DFT results

formula	space group	case	functional	volume per atom [A^3/atom]	experimental value
NWZr	P4/nmm	-	PBE	15	-
NaPd	Fd-3m	-	LDA	17	-
InN4ScY2	R-3m	-	PET-OMAD-S (machine-learned potential)	13	-
GaN2Sc	P3m1	-	PBE	13	-
zinc-blende ZnS	F-43m	at 5 GPa	PET-OMat-S (machine-learned potential)	19	ZnS (F-43m) at ambient pressure: volume 20.51 Å³/atom (diffraction)
CsCl-type osmium monosilicide	-	-	MS2	13	OsSi (P213): volume 13.22 Å³/atom (diffraction)
In2N3Sc	P-3m1	-	PBE	12	-
HfSiW	I4mm	-	revPBE	17	-
Al4As3N	P-43m	-	PBEsol	19	-
CsCl-type YZn	-	uniaxial strain ε = -1.5% along [001]	MACE-MPA-0 (machine-learned potential)	23	unstrained YZn (Pm-3m): volume 22.56 Å³/atom (diffraction)
GeSi	Pmma	-1% (001) biaxial strain	GFN1-xTB (tight binding)	23	-
3C-silicon carbide	F-43m	-	PBE	10	volume 10.35 Å³/atom (diffraction)
diamond (carbon)	-	-0.8% (001) biaxial strain	RPBE	6	unstrained C (Fd-3m): volume 5.67 Å³/atom (323 K, diffraction)
rocksalt strontium telluride	-	+3.6% (111) biaxial strain	LDA	36	-
NbVRuC	P-6m2	-	r²SCAN	13	-
CdS2Zn	P-4m2	-	PET-MAD-S 1.6+D3(BJ) (machine-learned potential)	22	-
CaIrSi3	I4mm	-	PBEsol	17	-
PdRh3	Pm-3m	-	PBE	14	-
breithauptite (nickel antimonide)	-	-	MACE-MPA-0 (machine-learned potential)	18	volume 17.22 Å³/atom (diffraction)
AlInN2	R3m	+0.5% (0001) biaxial strain	PBEsol	13	-
AlBTi2	P63/mmc	-	BLYP	16	-
calcium cyanamide	R-3m	uniaxial strain ε = +3% along [0001]	PBEsol	14	unstrained CaCN2 (R-3m): volume 14.54 Å³/atom (diffraction)
boron nitride	F-43m	-3% (110) biaxial strain	PBE	6	unstrained BN (F-43m): volume 5.91 Å³/atom (diffraction)
low cristobalite (silicon dioxide)	-	-	non-SCC DFTB (tight binding)	14	volume 14.36 Å³/atom (301 K, diffraction)
thallium bismuth telluride	R-3m	-	PET-OMat-S (machine-learned potential)	37	-
Ba2MgS6W	Fm-3m	-	r²SCAN	23	-
MoTa3	P4/mmm	-	CHGNet 0.3.0 (machine-learned potential)	18	-
vanadium	Im-3m	-	r²SCAN	13	volume 13.89 Å³/atom (diffraction)
CaNi2Si2	I4/mmm	-	LDA	15	-
HgMgS2	P-4m2	uniaxial strain ε = -1% along [001]	PET-MAD-S 1.6+D3(BJ) (machine-learned potential)	24	-
AlBN2	P-4m2	-	LDA	8	-
AlCuNi	P3m1	-	AM05	12	-